Calculated properties

[PBEsol] monoclinic (P21/c) ZrO₂ where Y and Ce occupy 12.5% and 6.25% of the cation sites and compensating vacancies occupy 3.12% of the O sites, zero external stress, random alloy modelled by one Zr₂₆Y₄Ce₂O₆₂ SQS (remark: not checked against measurements; the polar phase is strongly distorted): energy relative to the polar Pca21 phase = -8.2 meV per formula unit
[HSE06] HfO₂/SiO₂/Si(001) structure with nitridation of the SiO₂ layer, Si atom (bonded to 3 Si at 2.38 to 2.40 Å; 0.0 Å from the defect's centre; 0.2 Å into the Si from the Si/SiO2 interface at the channel's lower face) at a Si dangling bond (backed by three Si) (charge -1; 0.2 Å into the Si from the Si/SiO2 interface at the channel's lower face) in a stack (remark: one small model of the interface): intrinsic-atomic-orbital (IAO) charge of Si (ground state) = -0.31 e
[PBEsol] C15 Al₂Sc: lattice constant a = 7.526 Å; vs experiment: a = 7.58 Å (powder XRD)
[r2SCAN-D4//ωB97X-D3(BJ)] the gas-phase abstraction SiH(CH3)3 + H → SiH(CH2)(CH3)2 + H2 (remark: the same calculation in ωB97M-V missed its lab check on activation energies): activation enthalpy at 298 K (from separated reactants, doublet path) = 8.2 kJ/mol
[r2SCAN] α-Al₂O₃, Cr_Al center, global-minimum configuration found for each charge state (remark: not checked against measurements): relaxation volume (charge +1, Fermi level at the valence band top) = 2.2 Å³, relaxation volume (charge +1, Fermi level at the conduction band bottom) = 10.2 Å³
[optB88-vdW//r2SCAN+rVV10] OH-terminated amorphous HfO₂ (6.7 OH nm⁻²), reaction O-H* + Hf(NMe2)4 → O-Hf(NMe2)3* + HNMe2 (Hf(NMe2)4 = tetrakis(dimethylamido)hafnium) at a full inhibitor layer of acetylacetone (enol) (bound by Hacac + OH* → C5H7O2* + H2O; 3.3 per nm²), 1.19 nm² supercell (remark: not checked against measurements; a surface atom is drawn up, over an unknown barrier; from a constrained structure, not a true saddle; one patch of a glass that a learned potential made; the top may be a constrained point on the way into the layer; the true top may be higher): transition-state energy (relative to the separated reactants) = 1.05 eV, activation barrier (from the adsorbed state) = 2.05 eV, shift of the transition-state energy by the inhibitor (inhibited less uninhibited surface, each at its best site) = 3.06 eV
[HSE06 on r2SCAN+rVV10 geometries] vacuum-separated Hf₀.₅Zr₀.₅O₂ (001) slab containing 4 cation layers and constructed from the monoclinic structure (space group P21/c), Hf planes alternating with Zr planes, H₂O coverage: 2 per 27 Å² cell on each face (remark: not checked against measurements; sensitive to the arrangement of H): magnitude of the difference between its faces' vacuum levels = 0.17 eV, change in ionisation energy from the bare film (from the bulk band edge, mean of both faces) = -1.40 eV
[r2SCAN + Landauer transport] tantalum impurity at the Σ5 (310)[001] symmetric tilt boundary in fcc copper, substituted for Cu, areal solute concentration 4.95 atoms/nm² (remark: this method missed its lab check on pure metals' clean boundaries; may not be converged): specific resistance added to the clean boundary's = 0.58 fΩ m², specific resistance = 0.733 fΩ m², mean electron reflection probability = 45.6 %, Landauer conductance per area = 0.6225 ×10¹⁵ S/m²
[HISS] near-interface trivalent silicon (two Si back bonds, one O back bond), Al₂O₃ on Si(001), 0.6 Å into the Si from interface 2, the lower (001) face of Si against Al2O3, total charge 0, reaction: Si• + H2 → Si-H + H (remark: one path at one site in one model; the released atom ends up bonded, not free; the same calculation in HSE06 missed its lab check): forward barrier = 0.96 eV
[PBE0-D3(BJ)//ωB97X-D3(BJ)] dipolar dissociation (DD) channel e⁻ + PCl₂ → Cl⁻ + [PCl]⁺ + e⁻ (gas phase) (remark: not checked against measurements): thermochemical threshold energy at 0 K = 9.12 eV
[rev-vdW-DF2] single Nb atom on S-deficient freestanding monolayer 1H-TaS₂, one S atom removed from the top surface, at its adsorption site for approach from above, sheet supercell of 47 atoms: work function (on the atom's side) = 5.47 eV
[ωB97M-V//ωB97X-D3(BJ)] intermediate of the gas-phase ligand exchange Ni(CH2CHCH2)Cp + BH3 → NiHCp + BH2CH2CHCH2, spin multiplicity 1, containing both the breaking and the forming bonds (remark: not checked against measurements): enthalpy at 298 K relative to the separated reactants = -82.9 kJ/mol
[optB88-vdW//rev-vdW-DF2] adsorbed Si₃H₈ + adsorbed I → adsorbed SiH₃SiH₂SiH₂ + adsorbed HI on Si-terminated NbSi₂(10-12) (remark: not checked against measurements): reaction energy (each species adsorbed separately) = 0.83 eV
[HSE06 ΔSCF on r2SCAN geometries] InGaZnO4 [P2/m], Al on Zn's site next to interstitial F, Ga and Zn ordered in rows, charge 0, atom: F with 1 Al at 1.83 Å, 1 Ga at 1.90 Å, 1 Zn at 2.11 Å and 3 O at 2.28 to 2.33 Å, part of the defect (remark: such values missed their lab check, which had only other elements): core-level F 1s binding-energy shift (relative to F on O's site at charge +1) = -0.63 eV
[HSE06] vacancy-compensated Fe-doped HfO₂ (monoclinic, P21/c) with 12.5% Fe on cation sites and 3.12% vacancies on O sites, zero external stress, random alloy modelled by one Hf₂₈Fe₄O₆₂ SQS (remark: not checked against measurements): shortest edge of the pseudocubic cell = 5.116 Å, middle edge of the pseudocubic cell = 5.143 Å, longest edge of the pseudocubic cell = 5.297 Å
[r2SCAN on HSE06 geometries] beta-Ga₂O₃ [C2/m, no. 12], V_Ga-N_O associate, charge +3, spin 1/2, on the Ga site with 4 O at a mean 1.84 Å and the O site with 3 Ga at a mean 1.91 Å, about Cs symmetry, nucleus: Ga with 5 O at 1.89 to 2.03 Å, 3.27 Å from the atom with the most spin, mean of 2 alike (remark: the isotropic part lacks core polarization; in a test radical the isotropic part was over 25% off the all-electron value): isotropic ⁶⁹Ga hyperfine coupling a = 12.4 MHz, axial ⁶⁹Ga hyperfine coupling b (A∥ = a + 2b) = 1.41 MHz